Simulation summary

We ran HSE06 on CsSr2BiO5 (cesium strontium bismuth oxide) (Immm) and found that its cell volume per atom is 18 Å³ per atom.

We ran r2SCAN on BaCrS2 (barium chromium sulfide) (P4/nmm) (ε_biax = +3% in the (001) plane, all other strains zero) and found that its magnetic moment per atom is 1.0 μB per atom.

We ran r2SCAN on Ti3VC3N (R3m) and found that its lattice parameter a is 3.013 Å, its c is 29.43 Å, its ρ is 5.267 g/cm^3 and its average nearest-neighbour interatomic distance is 2.114 Å.

When MnSeO5 (C2/c) is calculated with HSE06, the calculated band gap is 1.6 eV.

In experiments on unstrained TaS2 (P63/mmc), the volume is 19.18 Å³/atom (diffraction). When 2H-TaS2 (P63/mmc) (+1% biaxial strain in the (0001) plane) is calculated with LDA, the cell volume per atom is 18 Å³ per atom.

Experiment gives InN (F-43m) a band gap of 0.61 eV (zincblende, direct). We ran HSE06 on InN (indium nitride) (F-43m) and found that its calculated smallest direct gap is 0.479 eV.

We ran TASK on Pb4SnSe3Te2 (I4mm) (ε_biax = +2% in the (001) plane, all other strains zero) and found that its calculated smallest direct gap is 1.231 eV.

When Hf2CTe (P63/mmc) is calculated with r2SCAN, the ρ is 11.79 g/cm^3, the average nearest-neighbour interatomic distance is 2.481 Å, the lattice parameter a is 3.515 Å, the c is 13.07 Å and the mean distance d_avg of the 6 nearest atoms from the Te site is 2.939 Å.